Computed values

TASK run on La3Ag2Zn [P4/mmm, no. 123] finished: computed band gap = 0.00 eV
DFT-PBEsol run on LiGeBiTe3 [P3m1], (11-20) surface, 6.4 Å film finished: computed band gap = 0.51 eV
HSEsol+SOC run on MgZrCo2(110) [Fm-3m, no. 225], 6.5 Å film finished: computed band gap = 0.00 eV
HSEsol run on In2Ga2BAs5(010) [Cm, no. 8], 5.9 Å film finished: computed band gap = 0.74 eV
DFT-PBEsol run on ordered Na0.5Li0.5VSe2 [C2/m, no. 12] finished: computed band gap = 0.40 eV
HSEsol run on Co2Pd [P-62m, no. 189] finished: computed band gap = 0.00 eV
DFT-HSE06 run on Li2S [Pnma], (010) surface, 3.8 Å film finished: computed band gap = 3.51 eV
optPBE-vdW run on ordered In0.6Ga0.4Sb(100) [I-4m2, no. 119], 4.5 Å film finished: computed band gap = 0.68 eV
HSE12 run on MnN [I4/m, no. 87] finished: computed band gap = 0.00 eV
HISS run on Sc2Co3Si(10-10) [P6_3/mmc, no. 194], 8.6 Å film finished: computed band gap = 0.00 eV
DFT-r2SCAN run on Ta2Nb2C5 [Cm] finished: computed band gap = 0.00 eV
r2SCAN+D3(BJ) run on WMo2ReS8 [Cm, no. 8], nanosheet, 1 layer finished: computed band gap = 0.00 eV
v2-sregTM run on CaMg2Ir(001) [Cmcm, no. 63], 12.0 Å film finished: computed band gap = 0.00 eV
WC run on Ba2NiF6 [P-3m1, no. 164] finished: computed band gap = 1.77 eV
DFT-PBEsol run on CrIrGa2(110) [Fm-3m, no. 225], 4.3 Å film finished: computed band gap = 0.00 eV
DFT-HSE06 run on RuIr(11-20) [P-6m2, no. 187], 6.8 Å film finished: computed band gap = 0.00 eV
DFT-HSE06 run on CaMgW2O8 [I-4, no. 82] finished: computed band gap = 5.13 eV
DFT-HSE06 run on Ag4In [R-3m, no. 166] finished: computed band gap = 0.00 eV
DFT-HSE06 run on La3GaAl4O12 [Cm] finished: computed band gap = 5.28 eV
DFT-HSE06 run on HfPtGe(001) [Pnma, no. 62], 11.5 Å film finished: computed band gap = 0.00 eV
DFT-PBEsol run on wurtzite CdTe(10-10) [P6_3mc, no. 186], 15.8 Å film finished: computed band gap = 1.13 eV [experiment: CdTe (P63mc): band gap = 1.47 eV (film, UV-Vis absorption)]
DFT-HSE06 run on YbNiGa(001) [Pnma, no. 62], 7.3 Å film finished: computed band gap = 0.00 eV
DFT-r2SCAN run on Hg2ZnSTe2(11-20) [P3m1, no. 156], 6.5 Å film finished: computed band gap = 1.26 eV
DFT-HSE06 run on LaCoIrGe2(100) [I-4m2, no. 119], 6.1 Å film finished: computed band gap = 0.00 eV
DFT-HSE06 run on hexagonal LaBr3 [P63/m], (0001) surface, 15.6 Å film finished: computed band gap = 4.62 eV [experiment: bulk LaBr3 (P63/m): band gap = 5.9 eV]
DFT-HSE06 run on Hf2ZnC [Cmcm], (001) surface, 8.9 Å film finished: computed band gap = 0.00 eV
DFT-HSE06 run on RbNaCuP [P2_1/m, no. 11] finished: computed band gap = 1.59 eV
HISS run on Y5CS5 [C2/m], (100) surface, 11.5 Å film finished: computed band gap = 0.00 eV
SOGGA run on Ta5W4Cu(110) [P4/mmm, no. 123], 9.1 Å film finished: computed band gap = 0.00 eV
HSE06+D3 run on Bi3SbSeTe5 [Pm, no. 6] finished: computed band gap = 0.60 eV
DFT-PBEsol run on V2PdAgS4 [P-3m1, no. 164] finished: computed band gap = 0.00 eV
DFT-r2SCAN run on YMoN3(001) [C2/c, no. 15], 5.8 Å film finished: computed band gap = 1.76 eV